Simulation summary

With DFT-PBEsol, we obtain for B2 RbCl ((110)-plane biaxial strain: -1%) a mass per unit volume of 3.461 g/cm3, a mean nearest-neighbor separation of 3.333 Å, a minimum first-shell distance around Rb of 3.333 Å, a maximum first-shell Rb–neighbour separation r_max of 3.372 Å and a relative change in the (110) interplanar spacing of 0.738 %. In experiments on unstrained RbCl (cubic, Fm-3m), the density is 2.76 g/cm³ (298 K).
With DFT-PBEsol, we obtain for a freestanding sheet of W2MoSe6 an EA of 3.6 eV.
With DFT-r2SCAN, we obtain for Sr2CuO3 (space group Immm) (+0.75% uniaxial strain along [010]) a maximum first-shell Cu–neighbour separation r_max of 1.981 Å and an average lateral strain of -0.192 %.
Calculations on Ge3Si (space group #8) (+6.75% [001]/[010] shear strain) with DFT-PBE yield a mean nearest-neighbor separation of 2.419 Å, a minimum first-shell distance around Si of 2.369 Å and a maximum first-shell Si–neighbour separation r_max of 2.479 Å.
With DFT-PBEsol, we obtain for NbMo2 (space group #164) a K_0 of 249 GPa.
With DFT-r2SCAN, we obtain for CaF2-type NiSi2 a DOS within ~0.2 eV of E_F of 0.271 states/eV per atom and an average v_F of 6.653 10⁵ m/s.
With DFT-r2SCAN, we obtain for CoAu3 (space group #221) (remark: not the ground state) a net magnetization of 0.5 μB/atom.
Calculations on Cs2HgBiF6 (space group Fm-3m) (at 3 GPa) with DFT-PBEsol yield a computed E_gap of 0.0 eV.
Calculations on B2CS (space group #160) with HSE06@PBE yield a computed minimum vertical band gap of 4.050 eV.
Calculations on Cd3GaN (space group Pm-3m) with DFT-PBE yield a DOS within ~0.2 eV of E_F of 0.572 states/eV per atom.
With DFT-PBEsol, we obtain for Cs2HfS3 (space group P21/m) (-2.25% uniaxial strain along [001], other dimensions held) a mean nearest-neighbor separation of 2.746 Å, a minimum first-shell distance around Hf of 2.383 Å and a maximum first-shell Hf–neighbour separation r_max of 2.687 Å.
With SevenNet-l3i5 (machine-learned potential), we obtain for ErS (space group #225) (remark: not the ground state) a modulus of rigidity (Hill average) of 33.43 GPa, an E_Hill of 90.38 GPa, an elastic constant C11 of 202.3 GPa, an elastic constant C12 of 51.25 GPa, an elastic constant C44 of 17.98 GPa and a Voigt-Reuss-Hill Poisson ratio ν_VRH of 0.352.
Calculations on TmLa (space group #187) (+1.12% [1-100]/[11-20] shear strain) with DFT-PBE yield a mean nearest-neighbor separation of 3.680 Å, a minimum first-shell distance around La of 3.680 Å and a maximum first-shell La–neighbour separation r_max of 3.751 Å.
Calculations on Li2AgAl (space group #216) with DFT-PBEsol yield an atomic volume of 15 Å³ per atom. In experiments on it, the volume is 16.00 Å³/atom (diffraction).
Calculations on Hg3ZnCdSeTe4 (space group #8) with DFT-r2SCAN yield an atomic volume of 33 Å³ per atom.
With DFT (LDA), we obtain for InCrO3 (space group #161) (+2% (11-20) biaxial strain, out-of-plane dimension fixed) a net magnetization of 0.6 μB/atom.
With DFT-PBEsol, we obtain for AgNbS3 (space group #161) (under uniaxial strain of +1.2% in the [1-100] direction) an average lateral strain of -0.542 %.
Calculations on tetragonal BaO2 (space group #139) with PET-OMat-S (machine-learned potential) yield an atomic volume of 17 Å³ per atom. In experiments on it, the volume is 16.33 Å³/atom (diffraction).
With DFT-r2SCAN, we obtain for Sr2VMoO6 (space group #225) (remark: not the ground state; doubtful) a DOS within ~0.2 eV of E_F of 0.358 states/eV per atom.
With DFT-PBE, we obtain for Ga5AlP6 (space group Cm) (-1% biaxial strain in the (001) plane) (remark: doubtful) an effective mass of electrons of 0.38 m_0.
With DFT-r2SCAN, we obtain for bcc Ta a K_0 of 205 GPa. Experimentally, Ta (Im-3m) has a bulk modulus of 200 GPa.
Calculations on Ba2ZrSnO6 (space group #123) with DFT-PBEsol yield an atomic volume of 14 Å³ per atom.
With DFT-r2SCAN, we obtain for BaHgPb (space group #12) ((001)-plane biaxial strain: +1.5%) a maximum first-shell Pb–neighbour separation r_max of 3.317 Å and a relative change in the (001) interplanar spacing of -0.758 %.
Calculations on TiN (ε = +1.6% along [001], all other strain components zero) with DFT-PBE yield a DOS within ~0.2 eV of E_F of 0.434 states/eV per atom, an average v_F of 6.890 10⁵ m/s, a strain-induced change in total energy of 4.301 meV atom⁻¹ and a uniaxial stress (+ tensile, − compressive) of 8.622 GPa.
With HSE06@PBE, we obtain for SnSi5C6 (space group #156) a computed minimum vertical band gap of 3.558 eV.
Calculations on Ga4Se3S (space group P3m1) (+5.4% shear strain between [11-20] and [0001]) with vdW-DF yield an effective mass of electrons of 0.14 m_0.
With rSCAN, we obtain for RuRhCo2 (space group P3m1) (+0.75% biaxial strain in the (0001) plane) a computed E_gap of 0.0 eV.
Calculations on NiPt3Si4 (space group #6) with SevenNet-0 (machine-learned potential) yield a K_0 of 163 GPa.
Calculations on Hf2Ru2AsP (space group #174) with SevenNet-0 (machine-learned potential) yield a modulus of rigidity (Hill average) of 39.25 GPa, an E_Hill of 110.5 GPa, an elastic constant C11 of 259.1 GPa, an elastic constant C12 of 169.5 GPa, an elastic constant C13 of 178.8 GPa and an elastic constant C33 of 230.2 GPa.
With RPBE, we obtain for K4SnS4 (space group #215) ((001)-plane biaxial strain: +0.75%) an effective mass of electrons of 0.45 m_0.
With CHGNet 0.3.0 (machine-learned potential), we obtain for CoZnOTe (space group P3m1) an elastic constant C44 of 5.13 GPa, a Voigt-Reuss-Hill Poisson ratio ν_VRH of 0.406, a longitudinal sound velocity v_l (polycrystalline) of 2.952 km s⁻¹, a polycrystalline shear wave velocity of 1.175 km s⁻¹ and a Debye temperature from elastic constants of 149.8 K.
With DFT-PBE, we obtain for PtPdSi (space group #216) a mass per unit volume of 11.62 g/cm3, a mean nearest-neighbor separation of 2.482 Å, a cell parameter a of 5.732 Å and a mean Pd-site bond distance (CN = 4) of 2.482 Å.